{"formula": "Ni2CuAl2", "sg": "P3m1", "xc": "DFT-PBEsol", "density of states within about 0.2 eV of the Fermi energy [states/eV per atom]": 0.548}
{"formula": "TlYGe2N4", "sg": "I-4", "xc": "DFT-PBEsol", "lattice parameter a [Å]": 5.346, "lattice parameter c [Å]": 8.009, "density [g/cm^3]": 7.177, "average nearest-neighbor distance [Å]": 2.025}
{"formula": "ordered W0.75Mo0.25O2", "sg": "P-6m2", "xc": "PBE0@PBE", "calculated E_g^dir [eV]": 2.661}
{"formula": "ScGe2SbTe5", "sg": "P3m1", "xc": "GLLB-SC", "CBM effective mass [m_e]": 0.58}
{"formula": "HgGeSe2", "sg": "Pmn21", "case": "+2.4% biaxial strain in the (001) plane", "xc": "DFT-PBEsol", "remark": "doubtful", "calculated band gap E_g [eV]": 0.44}
{"formula": "Rb2MoO4 (dirubidium molybdate)", "sg": "Fd-3m", "xc": "HSE06@PBE", "calculated band gap E_g [eV]": 6.35}
{"formula": "ordered Hf0.25Zr0.75O2", "sg": "C222", "case": "ε_biax = +2.25% in the (001) plane", "xc": "MACE-MPA-0 (machine-learned potential)", "average volume per atom [Å^3/atom]": 15.1}
{"formula": "ordered In0.5Ga0.5P", "sg": "P3m1", "case": "ε_biax = -0.75% in the (10-10) plane", "xc": "DFT-PBEsol", "calculated E_g^dir [eV]": 0.563, "experiment": "unstrained In0.5Ga0.5P (alloy, F-43m): band gap = 1.9 eV (295 K)"}
{"formula": "BiSbS3", "case": "two-dimensional (2D) nanosheet, +1.6% equibiaxial in-plane strain", "xc": "HSE06@PBE", "remark": "doubtful", "electron affinity χ [eV]": 5.38}
{"formula": "Gd2Zn2O5", "sg": "C2/c", "xc": "PBE+U", "lattice parameter a [Å]": 9.000, "lattice constant b [Å]": 7.426, "lattice parameter c [Å]": 7.633, "conventional unit cell angle β [deg]": 100.6}
{"formula": "TaWAl10", "sg": "P312", "case": "+2.4% uniaxial strain along [11-20]", "xc": "DFT-PBE", "energy relative to the unstrained structure [meV per atom]": 5.146, "uniaxial stress (tension positive) [GPa]": 4.288}
{"formula": "Li2NbSbO6", "sg": "R3", "xc": "DFT-PBE", "average volume per atom [Å^3/atom]": 11.7}
{"formula": "cubic perovskite strontium zirconium oxide", "xc": "DFT-PBEsol", "average volume per atom [Å^3/atom]": 14.1, "experiment": "SrZrO3 (Pnma): volume = 13.79 Å³/atom (diffraction)"}
{"formula": "TaReSe4", "sg": "P-6m2", "xc": "LDA+SOC", "calculated band gap E_g [eV]": 0.00}
{"formula": "NaNO2 (sodium nitrite)", "sg": "Imm2", "case": "uniaxially strained by +1% along [010]", "xc": "DFT-PBE", "energy relative to the unstrained structure [meV per atom]": 0.140, "uniaxial stress (tension positive) [GPa]": 0.505}
{"formula": "ordered In0.5Ga0.5S", "case": "two-dimensional (2D) nanosheet", "xc": "SevenNet-l3i5 (machine-learned potential)", "mean in-plane stiffness (2D Young's modulus) [N/m]": 41.34}
{"formula": "MgI2 (magnesium diiodide)", "case": "two-dimensional (2D) nanosheet, uniaxial strain of +0.8% in the sheet plane, transverse to the shortest primitive vector", "xc": "vdW-DF-cx", "ionization potential (IP) [eV]": 6.25}
{"formula": "AuCuIn8", "sg": "C222", "xc": "DFT-PBEsol", "formation energy from the elements [eV per atom]": -0.03}
{"formula": "Hf2SnSiO8", "sg": "I-4m2", "xc": "DFT (r2SCAN)", "calculated E_g^dir [eV]": 4.139}
{"formula": "PdNiSi2", "sg": "P21/m", "case": "ε_biax = +1.5% in the (001) plane", "xc": "PET-MAD-S 1.6 (machine-learned potential)", "average volume per atom [Å^3/atom]": 13.5}
{"formula": "TiCr3O6", "sg": "R3", "case": "+1% uniaxial strain along [1-100]", "xc": "DFT-PBEsol", "density of states within about 0.2 eV of the Fermi energy [states/eV per atom]": 0.374, "spin polarization near E_F [%]": -99.73, "highest spin moment of any atom [μ_B]": 2.171, "energy relative to the unstrained structure [meV per atom]": 0.458, "uniaxial stress (tension positive) [GPa]": 1.747}
{"formula": "Ga3AlSb4", "sg": "P-4m2", "xc": "DFT-PBEsol", "elastic stiffness c33 [GPa]": 81.16, "elastic stiffness c44 [GPa]": 38.67, "Poisson's ratio (Voigt–Reuss–Hill average)": 0.255, "H_V (empirical estimate) [GPa]": 4.652, "longitudinal wave velocity of the polycrystalline aggregate [km s⁻¹]": 4.230, "transverse acoustic velocity v_T in polycrystalline form [km s⁻¹]": 2.426}
{"formula": "ordered HgS0.5Te0.5", "sg": "P-4m2", "case": "ε_biax = +1% in the (001) plane", "xc": "MACE-MPA-0 (machine-learned potential)", "average volume per atom [Å^3/atom]": 32.2}
{"formula": "purple plague (AuAl2)", "xc": "PBE+D3(BJ)", "calculated band gap E_g [eV]": 0.00, "experiment": "band gap = 0 eV (a metal, no gap)"}